| Formula | Symmetry | Case | Theory | Remark | Result | measured |
|---|---|---|---|---|---|---|
| HfAl | P-6m2 | (11-20) surface, 10.7 Å film | DFT (PBE) | - | surface formation energy 1.38 J m⁻² | - |
| LiIr₃ | Imm2 | - | DFT (PBE) | - | average DOS within approximately ±0.4 eV of the Fermi level 0.688 states/eV per atom | - |
| ordered Ta₀.₅Nb₀.₅C(112̄0) surface | P6̄m2 | 9.2 Å thick film | SCAN | - | DOS at E_F 0.285 states/eV per atom | - |
| Ni | - | film, in (101̄0) orientation,, around 9 angstroms thick, outermost nickel swapped out for platinum | revPBE | - | average DOS within approximately ±0.2 eV of the Fermi level 1.703 states/eV per atom; DOS spin polarization near E_F -67.55 %; max. atomic spin moment m_s 0.748 Bohr magnetons | - |
| Pt₃SiGe | Cmcm | - | DFT (PBE) | - | average DOS within approximately ±0.4 eV of the Fermi level 0.387 states/eV per atom; energy of mixing ΔE_mix (reference states: Pt₃Ge₂ and Pt₃Si₂, both in space group Cmcm) -15.18 meV per atom | - |
| CrMoCN | P-6m2 | neutral N interstitial, 32-atom cell | DFT (PBEsol) | - | displacement d_max of the most displaced host atom 0.523 Å | - |
| SnPt₃S₂Se₆ | P3m1 | antimony atom occupying a selenium lattice site (site 6 of 6), on 1 of 24 sublattice sites | PBE+D3(BJ) | - | average DOS within approximately ±0.4 eV of the Fermi level 0.225 states/eV per atom | - |
| zinc-blende GaN | F-43m | neutral Ga vacancy, 32-atom cell | HSE06@PBE | - | calculated widest band gap in the vicinity of the Fermi level 1.383 eV; calculated energy gap between occupied and unoccupied states 0.942 eV; total magnetization of the cell 3 Bohr magnetons; max. atomic spin moment m_s 0.226 Bohr magnetons | undoped GaN (zincblende, F-43m): band gap 3.28 eV (0 K) |
| La₂InGaO₆ | R3̄ | - | DFT (PBEsol) | - | ρ 7.236 g/cm³; mean nearest-neighbour (NN) spacing 2.076 Å; unit-cell edge length a 5.725 Å; c-axis lattice parameter 13.54 Å; average distance between Ga and its 6 nearest neighbours 1.985 Å; average distance between In and its 6 nearest neighbours 2.145 Å | - |
| HfZr₃S₂Se₄Te₂ | - | ultrathin sheet | DFT (r2SCAN) | - | formation energy per atom -1.48 eV/atom | - |
| PtGe2 | Pnnm | (010) surface, 12.4 Å film | DFT (PBEsol) | - | mean nearest-neighbour (NN) spacing 2.480 Å; film thickness (nucleus to nucleus) 10.71 Å; shortest nearest-neighbor distance 2.446 Å | - |
| CdMgSSe | P3m1 | - | PET-OMat-S (machine-learned potential) | - | volume per atom 26.5 Å³/atom | - |
| ZnO(110) surface | F4̄3m | 6.4 Å thick film | Tersoff (force field) | - | surface formation energy 0.65 J m⁻² | - |
| wurtzite ZnSe | P63mc | Bi substituting for Se, under +0.75% of biaxial strain in the (0001) plane, 1 in 18 | revPBE+D3(BJ) | doubtful: the moment doesn't fit the electron count, so bands are partly filled on this k-mesh | total magnetization of the cell 0.777 Bohr magnetons; max. atomic spin moment m_s 0.141 Bohr magnetons | - |
| rhombohedral CrBr₃ | - | - | DFT (PBEsol) | - | magnetic moment per atom 0.75 Bohr magnetons per atom | saturation moment per atom 0.7725 μB (SQUID magnetometry) |
| Sc₂Nb₂BC | Cm | phosphorus atom occupying a carbon lattice site (next to 4 Nb and 2 Sc), on 1 of 4 sublattice sites | DFT (PBE) | - | substitution energy -0.64 eV | - |
| AlBNP(112̄0) surface | P3m1 | 11.1 Å thick film | HSE06@PBE | - | calculated E_gap 2.27 eV | - |
| AlGa₃Te₂SeS | - | ultrathin sheet | revPBE+D3 | doubtful: it includes the strain energy of another functional's geometry | formation energy per atom -0.45 eV/atom | - |
| 1T-HfSe₂ | P3̄m1 | ultrathin sheet, 2 monolayers | PBE+D3(BJ) | - | energy of cleavage 0.45 J m⁻² | - |
| OsRu₃B₈ | Amm2 | neutral antisite boron on the ruthenium sublattice (site 2 of 2), calculated in a cell of 36 atoms | DFT (LDA) | - | mean outward NN displacement Δr around the defect -0.071 Å; displacement d_max of the most displaced host atom 0.122 Å | - |
| TaMo₂(100) surface | Fmmm | 7.9 Å thick film | DFT (PBEsol) | - | average DOS within approximately ±0.2 eV of the Fermi level 1.126 states/eV per atom | - |
| TiVO₄(010) surface | Cmmm | 9.8 Å thick film | BLYP | - | calculated E_gap 0.00 eV | - |
| beta-Ga₂O₃(100) surface | - | 17.9 Å thick film | DFT (PBE) | - | E_vac − E_CBM 4.77 eV | electron affinity 4 eV (single crystal, (100) face, photoemission spectroscopy) |
| SnO2 | P3221 | (0001) surface, 6.3 Å film | MS2 | doubtful: it includes the strain energy of another functional's geometry | surface formation energy 0.82 J m⁻² | - |
| LuSi₂NbO₈ | I4̄m2 | - | HSEsol | - | calculated widest band gap in the vicinity of the Fermi level 4.326 eV; calculated energy gap between occupied and unoccupied states 4.326 eV | - |
| rocksalt YN(110) surface | Fm3̄m | 10.3 Å thick film | SCAN | - | E_vac − E_CBM 2.05 eV | - |
| ordered GaTe₀.₅Se₀.₅ | R3m | ultrathin sheet, 3 monolayers | SevenNet-0+D3(BJ) (machine-learned potential) | - | energy of cleavage 0.33 J m⁻² | - |
| Zn₃SSe₂(112̄0) surface | P3m1 | 4.0 Å thick film | DFT (PBE) | - | surface formation energy 0.24 J m⁻² | - |
| Li₄Zn₄As₃P | P4̄3m | - | DFT (PBE) | - | reciprocal of the direction-averaged inverse hole effective mass 0.136 m_0; Hill shear modulus 42.76 GPa; VRH Young's modulus 102.4 GPa; maximum phonon frequency at Γ (simulation cell) 366.8 cm-1; energy of mixing ΔE_mix (reference states: LiZnAs and LiZnP, both in space group F4̄3m) 3.722 meV per atom; Poisson's ratio from the Hill-averaged bulk and shear moduli 0.197 | - |
| ZrTiSi2 | Pmn21 | (100) surface, 5.6 Å film | DFT (LDA) | - | work function Φ 4.14 eV | - |
| Ti₂N₂O | Cc | - | DFT (PBEsol) | without LO-TO splitting | highest Γ-point phonon frequency 823 cm-1 | - |
| lithium niobite (LiNbO₂) | - | fluorine atom occupying an oxygen lattice site, on 1 of 16 sublattice sites | DFT (r2SCAN) | - | unit-cell edge length a 2.897 Å; c-axis lattice parameter 10.56 Å; average distance from the impurity site to the 6 nearest atoms 2.213 Å; per-atom volume change ΔV/V_0 0.982 % | - |